Mg3CdZn2Te6 in P3m1 was studied in MACE-MPA-0+D3(BJ) (machine-learned potential), where its c44 equals 11.35 GPa, its Voigt-Reuss-Hill Poisson ratio ν_VRH equals 0.359, its aggregate compressional wave velocity VP equals 3.681 km s⁻¹, its isotropic aggregate VS equals 1.726 km s⁻¹ and its elastic-constant Debye temperature TD equals 182.2 K.

PtSi₅C₅Sn in P3m1 was studied in MACE-MPA-0 (machine-learned potential), where its c44 equals 74.74 GPa, its Voigt-Reuss-Hill Poisson ratio ν_VRH equals 0.267, its aggregate compressional wave velocity VP equals 7.126 km s⁻¹, its isotropic aggregate VS equals 4.018 km s⁻¹ and its elastic-constant Debye temperature TD equals 572.6 K.

Sn₃N₄ in P31c was studied in PET-OMAD-S (machine-learned potential), where its c44 equals 47.24 GPa, its Voigt-Reuss-Hill Poisson ratio ν_VRH equals 0.336, its calculated Vickers hardness (empirical relation) equals 7.061 GPa, its aggregate compressional wave velocity VP equals 5.720 km s⁻¹, its isotropic aggregate VS equals 2.844 km s⁻¹ and its elastic-constant Debye temperature TD equals 370.2 K. Experiment gives Sn3N4 (Fd-3m) a Vickers hardness of 11 GPa (load 1 N).

Within PET-OMat-S (machine-learned potential), Fe₂Ba₃O₆ in I4/mmm is found to have a c44 of 42.67 GPa, a Voigt-Reuss-Hill Poisson ratio ν_VRH of 0.289, an aggregate compressional wave velocity VP of 5.137 km s⁻¹, an isotropic aggregate VS of 2.799 km s⁻¹ and an elastic-constant Debye temperature TD of 366.7 K.

Within MACE-MPA-0+D3(BJ) (machine-learned potential), TaLuO₄ in I4̄m2 is found to have a c44 of 30.52 GPa and a Voigt-Reuss-Hill Poisson ratio ν_VRH of 0.371.

Within WC, PdSe in Fm3̄m is found to have a c44 of 7.36 GPa and a Voigt-Reuss-Hill Poisson ratio ν_VRH of 0.404.

Ga₇N₂P₅ in R3m was studied in GFN1-xTB (tight binding), where its c44 equals 33.27 GPa.

In₃P₂As in P3m1 was studied in GFN1-xTB (tight binding), where its c44 equals 17.97 GPa, its Voigt-Reuss-Hill Poisson ratio ν_VRH equals 0.349, its calculated Vickers hardness (empirical relation) equals 3.167 GPa, its aggregate compressional wave velocity VP equals 4.280 km s⁻¹, its isotropic aggregate VS equals 2.063 km s⁻¹ and its elastic-constant Debye temperature TD equals 230.1 K.

Within rigid-ion Morse (force field), Zr₂SrBaO₆ in Amm2 (remark: doubtful) is found to have a c44 of 75.59 GPa, a Voigt-Reuss-Hill Poisson ratio ν_VRH of 0.263, an aggregate compressional wave velocity VP of 7.429 km s⁻¹, an isotropic aggregate VS of 4.211 km s⁻¹ and an elastic-constant Debye temperature TD of 570.7 K.

MnFePdNi9 in P4mm was studied in PET-OMat-S (machine-learned potential), where its c44 equals 120.5 GPa, its Voigt-Reuss-Hill Poisson ratio ν_VRH equals 0.293, its aggregate compressional wave velocity VP equals 5.738 km s⁻¹, its isotropic aggregate VS equals 3.105 km s⁻¹ and its elastic-constant Debye temperature TD equals 457.9 K.

Within PET-OMat-S (machine-learned potential), CeIrAs in P63/mmc is found to have a c44 of 29.60 GPa and a Voigt-Reuss-Hill Poisson ratio ν_VRH of 0.427.

B₆Sb₅N in P31m was studied in MACE-MPA-0+D3(BJ) (machine-learned potential), where its c44 equals 40.22 GPa, its Voigt-Reuss-Hill Poisson ratio ν_VRH equals 0.321, its aggregate compressional wave velocity VP equals 5.409 km s⁻¹, its isotropic aggregate VS equals 2.780 km s⁻¹ and its elastic-constant Debye temperature TD equals 370.0 K.

Within DFT (PBEsol), In2AlAs3 in P3m1 (on the lattice of In2AlSb3) (remark: doubtful) is found to have a c44 of 21.00 GPa, a Voigt-Reuss-Hill Poisson ratio ν_VRH of 0.076, an aggregate compressional wave velocity VP of 3.355 km s⁻¹, an isotropic aggregate VS of 2.272 km s⁻¹ and an elastic-constant Debye temperature TD of 230.7 K.

Cr in Im3̄m was studied in DFT (PBEsol), where its c44 equals 106.6 GPa, its Voigt-Reuss-Hill Poisson ratio ν_VRH equals 0.295, its aggregate compressional wave velocity VP equals 7.730 km s⁻¹, its isotropic aggregate VS equals 4.171 km s⁻¹ and its elastic-constant Debye temperature TD equals 619.7 K. Experimentally, Cr (Im-3m) has a C44 of 100.8 GPa (bcc, single crystal, 298 K), a Poisson's ratio of 0.21 (bcc), a longitudinal speed of sound of 6850 m/s, or 6.85 km/s (A2 (bcc), 323 K), a transverse speed of sound of 4005 m/s (293 K) and a Debye temperature of 630 K (calorimetric, low-temperature limit).

Within DFT-LDA, BiCdK in P4/nmm is found to have a c44 of 8.30 GPa, a Voigt-Reuss-Hill Poisson ratio ν_VRH of 0.307, an aggregate compressional wave velocity VP of 2.648 km s⁻¹, an isotropic aggregate VS of 1.398 km s⁻¹ and an elastic-constant Debye temperature TD of 148.1 K.

Within DFT (PBE), HgSr in Pm3̄m is found to have a c44 of 17.32 GPa, a Voigt-Reuss-Hill Poisson ratio ν_VRH of 0.269, an aggregate compressional wave velocity VP of 2.548 km s⁻¹, an isotropic aggregate VS of 1.433 km s⁻¹ and an elastic-constant Debye temperature TD of 148.8 K.